DFT results

ordered PbSe0.5Te0.5 (R3m)
functional: PBEsol
theoretical band gap: 0.35 eV
lab value: PbSe0.5Te0.5 (alloy, Fm-3m): band gap = 0.3 eV (300 K, optical gap)